DFT results

According to MS-PBEl, ZrTiO4 [C2] has a calculated band gap of 2.69 eV. As measured, ZrTiO4 (alloy, Pbcn) has a band gap of 3.65 eV (diffuse reflectance at room temperature).